formula & space group & case & method & remark & computed E_gap [eV] & expt. \\
\hline
S6Sn2Ti & C2/m & atomically thin sheet, 2-layer & r2SCAN & - & 0.85 & - \\
zirconium orthogermanate (ZrGeO4) & I4_1/a & - & LDA & - & 3.84 & - \\
As2Se3Y4 & P-6m2 & - & LDA & - & 0.00 & - \\
disodium telluride (Na2Te) & Pnma & (010) face, film thickness 7.2 Å & PBE0@PBE & - & 3.03 & - \\
sodium yttrium sulfide (NaYS2) & R-3m & (11-20) face, film thickness 7.9 Å & rSCAN & - & 2.82 & NaYS2 (R-3m): band gap 4.01 eV (doped, band edge in photoluminescence excitation) \\
B8CrFe & P2/m & - & PBE & - & 0.00 & - \\
BrCl2Fe2I5Mg2 & - & atomically thin sheet & LAK & doubtful & 0.60 & - \\
Cd3S2Se (11-20) & P3m1 & film thickness 6.4 Å & HSE06@PBE & - & 2.46 & - \\
PbSeSnTe (11-20) & R3m & film thickness 4.4 Å & PBE & - & 1.10 & - \\
K2ClI & R-3m & - & SCAN & - & 4.62 & - \\
ordered Sn0.5Ge0.5Sb (110) & I-42d & film thickness 11.5 Å & r2SCAN & - & 0.00 & - \\
N3Sc2Y (10-10) & P-3m1 & film thickness 8.5 Å & PBE & - & 0.00 & - \\
TiMoNi4 & C2/m & (110) surface, 5.0 Å film & PBE & - & 0.00 & - \\
Nb2P2SSe & C2 & - & PBE & - & 0.00 & - \\
t-zirconium(IV) oxide (100) & - & film thickness 5.4 Å & PBE0@PBE & - & 5.26 & bulk ZrO2 (tetragonal, P42/nmc): band gap 5.8 eV \\
CrLi2O3 (001) & C2/c & film thickness 9.3 Å & PBE & - & 0.51 & - \\
HfVO4 & - & sheet & RPBE & - & 0.00 & - \\
2H-SnS2 & P-3m1 & sheet, 2 layers & PBE0@PBE & - & 2.90 & SnS2 (P-3m1): band gap 2.27 eV (monolayer) \\
Ge5SSeTe3 & Cm & (010) surface, 4.1 Å film & PBE0@PBE & - & 2.07 & - \\
Bi2Sb4Se9 & - & atomically thin sheet & PBEsol & - & 0.50 & - \\
magnesium metasilicate (MgSiO3) & - & (100)-oriented slab, thickness t ≈ 12 Å (ordered-cell indices), S substitution at the outermost O sites & HSEsol & - & 3.68 & - \\
Nb2W4Mo & Fmm2 & - & PBE & - & 0.00 & - \\
InN4Sc2Y & Pmm2 & - & B3PW91 & - & 2.16 & - \\
ZrTiSe3S & Amm2 & - & GFN1-xTB (tight binding) & doubtful: it relaxed to a cell whose proportions differ from the given one's by over 8% & 0.00 & - \\
magnesium monoxide (MgO) & - & (10-10)-oriented slab, approximately 12 Å thick, with Zn on the outermost Mg sites & HSE06+D4 & - & 3.72 & - \\
ordered AlP0.5As0.5 (11-20) & P3m1 & film thickness 3.9 Å & HSE06@PBE & - & 2.87 & - \\
CO2Si2 & I-4m2 & atomically thin sheet, 2-layer & HSE06@PBE & - & 3.95 & - \\
hafnium(IV) oxide (HfO2) & Pca2_1 & - & HSE06@PBE & - & 6.25 & HfO2 (phase not stated): band gap 5.8 eV (approximate value) \\
Bi2STe2 & - & atomically thin sheet & PBE & - & 1.02 & - \\
rock-salt yttrium monoarsenide (001) & Fm-3m & film thickness 11.7 Å & PBE & - & 0.00 & - \\
GeSe6Sn2 & C2/m & - & HSE06 & doubtful: the step to a band edge, which was taken from another method's bands, may not hold here & 0.61 & - \\
Al6N5P & Cm & - & HSE06@PBE & - & 2.51 & - \\